Task: estimate the LDA result for I in I4/mmm, tetragonal (external pressure of 6 GPa).
Answer: electronic DOS in a window of about ±0.2 eV centered on the Fermi energy 0.462 states/eV per atom and mean Fermi speed 13.05 10⁵ m/s

Q: What does SOGGA give for Zr8Ni in I4/mmm, tetragonal?
A: The electronic DOS in a window of about ±0.2 eV centered on the Fermi energy is 1.491 states/eV per atom.

Task: estimate the LDA result for La4NiPdN4 in Cmmm, orthorhombic.
Answer: electronic DOS in a window of about ±0.2 eV centered on the Fermi energy 0.217 states/eV per atom

Q: What does SCAN+rVV10 give for In2GaS in Cmcm, orthorhombic (biaxially strained by -3% in the (010) plane)?
A: The electronic DOS in a window of about ±0.2 eV centered on the Fermi energy is 0.320 states/eV per atom.

Q: What does PBEsol give for CaCuAsF in P4/nmm, tetragonal (+1% strain along [100], no Poisson relaxation)?
A: The electronic DOS in a window of about ±0.2 eV centered on the Fermi energy is 0.411 states/eV per atom, the energy relative to the unstrained structure is 0.727 meV atom⁻¹ and the applied uniaxial stress (σ > 0 for tension) is 1.034 GPa.

Q: What does HSE06 give for Tl4Se5Te in I4/m, tetragonal?
A: The electronic DOS in a window of about ±0.2 eV centered on the Fermi energy is 0.371 states/eV per atom.

Q: What does LDA give for TiS2 in R-3m (at 1 GPa)?
A: The electronic DOS in a window of about ±0.2 eV centered on the Fermi energy is 0.186 states/eV per atom and the mean Fermi speed is 3.128 10⁵ m/s.

Q: What does r2SCAN+rVV10 give for Mo3Co4Sn2 in P-3m1, trigonal (strained +2.25% in shear between [1-100] and [0001])?
A: The electronic DOS in a window of about ±0.2 eV centered on the Fermi energy is 0.569 states/eV per atom, the DOS spin polarization near E_F is 26.54 % and the maximum local spin moment is 1.674 Bohr magnetons.

Q: What does LDA give for Hf2SnC MAX phase?
A: The electronic DOS in a window of about ±0.2 eV centered on the Fermi energy is 0.373 states/eV per atom.

Q: What does HISS give for Ti2CoPd2Si4 in P-3m1, trigonal?
A: The electronic DOS in a window of about ±0.2 eV centered on the Fermi energy is 0.412 states/eV per atom.

Experiment gives unstrained Sr2CoWO6 (P21/c) an ordered moment of 2.35 μB (powder, for Co, 4 K, neutron diffraction).
Task: estimate the PBEsol result for Sr2CoWO6 in Fm-3m, cubic (biaxially strained by +0.8% in the (001) plane).
Answer: electronic DOS in a window of about ±0.2 eV centered on the Fermi energy 0.431 states/eV per atom, DOS spin polarization near E_F -96.99 %, maximum local spin moment 2.592 Bohr magnetons, energy relative to the unstrained structure 1.058 meV atom⁻¹ and half-trace of the in-plane stress tensor (compression negative) 1.926 GPa

Q: What does LDA give for Y3ScGeBiSe2 in Pm, monoclinic (at the lattice parameters of Y3ScGeBiTe2)?
A: The electronic DOS in a window of about ±0.2 eV centered on the Fermi energy is 0.351 states/eV per atom.

Task: estimate the r2SCAN+rVV10 result for Ti2CoPd in P4/mmm, tetragonal.
Answer: electronic DOS in a window of about ±0.2 eV centered on the Fermi energy 1.080 states/eV per atom and mean Fermi speed 2.345 10⁵ m/s

Q: What does PBEsol give for Mg4PdAu2 in R-3m, rhombohedral?
A: The electronic DOS in a window of about ±0.2 eV centered on the Fermi energy is 0.322 states/eV per atom.

Task: estimate the MS0 result for Mg4Rh2PtAu in R-3m, rhombohedral (biaxially strained by +1% in the (0001) plane).
Answer: electronic DOS in a window of about ±0.2 eV centered on the Fermi energy 0.150 states/eV per atom

Q: What does LDA give for NiCuAsO in P4/nmm (remark: doubtful)?
A: The electronic DOS in a window of about ±0.2 eV centered on the Fermi energy is 0.623 states/eV per atom.

Q: What does r2SCAN give for HfPdCu in I4mm?
A: The electronic DOS in a window of about ±0.2 eV centered on the Fermi energy is 0.360 states/eV per atom, the mean Fermi speed is 5.349 10⁵ m/s, the isotropic shear modulus μ (Hill approximation) is 62.57 GPa, the VRH Young's modulus is 166.4 GPa, the C11 is 203.3 GPa and the C12 is 151.8 GPa.

Q: What does mBEEF give for Nb7Ru in Im-3m, cubic (uniaxial [001] strain of +4.5%)?
A: The electronic DOS in a window of about ±0.2 eV centered on the Fermi energy is 1.003 states/eV per atom.

Q: What does PBEsol give for CoAgAl5 in R3m (remark: doubtful: two programs disagree under PBEsol)?
A: The electronic DOS in a window of about ±0.2 eV centered on the Fermi energy is 0.449 states/eV per atom and the maximum local spin moment is 0.525 Bohr magnetons.

Q: What does WC give for Si3Sn in Fm-3m, cubic?
A: The electronic DOS in a window of about ±0.2 eV centered on the Fermi energy is 0.541 states/eV per atom and the mean Fermi speed is 12.74 10⁵ m/s.

Q: What does AM05 give for SrMgAuSi2 in I-4m2, tetragonal?
A: The electronic DOS in a window of about ±0.2 eV centered on the Fermi energy is 0.233 states/eV per atom.

Q: What does PBEsol give for Ti2CoAl5 in P4/mmm, tetragonal (external pressure of 3 GPa)?
A: The electronic DOS in a window of about ±0.2 eV centered on the Fermi energy is 0.606 states/eV per atom, the DOS spin polarization near E_F is -19.54 %, the maximum local spin moment is 0.716 Bohr magnetons, the MCA energy (positive for easy-axis anisotropy) is 0.003 meV atom⁻¹, the K_MCA (> 0 for an easy axis) is 0.035 MJ/m³ and the orbital magnetic moment μ_L of the most magnetic species is 0.041 Bohr magnetons.

Task: estimate the r2SCAN result for Pt4Ag3Sn in I4/mmm, tetragonal (biaxially strained by -2.4% in the (110) plane) (remark: doubtful: the k-mesh, or the interpolation on it, may be too coarse).
Answer: electronic DOS in a window of about ±0.2 eV centered on the Fermi energy 0.327 states/eV per atom

Task: estimate the r2SCAN result for V7Ru in Im-3m, cubic.
Answer: electronic DOS in a window of about ±0.2 eV centered on the Fermi energy 1.365 states/eV per atom